Q: What does r2SCAN meta-GGA give for Al1 B4 Ta2 Ti1 in P6₃/mmc, #194?
A: The cell volume per atom is 11.0 A^3/atom.

Q: What does r²SCANh give for K1 Nb1 Te2 in P6₃/mmc, #194?
A: The calculated band-gap energy is 1.13 eV.

Q: What does r2SCAN meta-GGA give for Dy2Mn2O7 in Fd-3m (remark: 4f moments left out)?
A: The total magnetic moment per atom is 0.55 μB/atom.

Q: What does r²SCAN+rVV10 give for Ti2PTe2 in P63/mmc?
A: The total magnetic moment per atom is 0.00 μB/atom.

Q: What does r2SCAN meta-GGA give for C2 Nb2 V1 in C2/m, #12?
A: The density is 7.09 g/cm^3, the E_hull (compound itself excluded from the hull) is 37 meV per atom, the cohesive energy is 7.16 eV per atom and the DOS at E_F is 0.41 per eV per atom.

Q: What does r2SCAN meta-GGA give for Bi5Ir3Mo12O48 in P1?
A: The incompressibility is 17 GPa.

Q: What does r2SCAN meta-GGA give for the Mn1 O12 W6(41̄3̄2) surface in R3̄, #148?
A: The work function is 4.87 eV.

Task: estimate the r²SCAN+rVV10 result for the Al12 K3 N10 O4(001) surface in I4̄2m, #121.
Answer: E_surf 0.07 J/m²

Q: What does r2SCAN meta-GGA give for B5C2N5 in Cm?
A: The incompressibility is 132 GPa.

Task: estimate the HSE06 hybrid DFT result for cubic Ho₂Ge₂O₇ (remark: 4f levels left out).
Answer: calculated band-gap energy 5.26 eV

Task: estimate the r2SCAN meta-GGA result for Ir1 S2 in P1̄, #2.
Answer: cell volume per atom 18.9 A^3/atom
In the lab, Ir1 S2 (Pnma) shows a volume of 16.54 Å³/atom (diffraction).

Task: estimate the r2SCAN meta-GGA result for Pd3 Ti1 Zn2 in P2/m, #10.
Answer: calculated band-gap energy 0.00 eV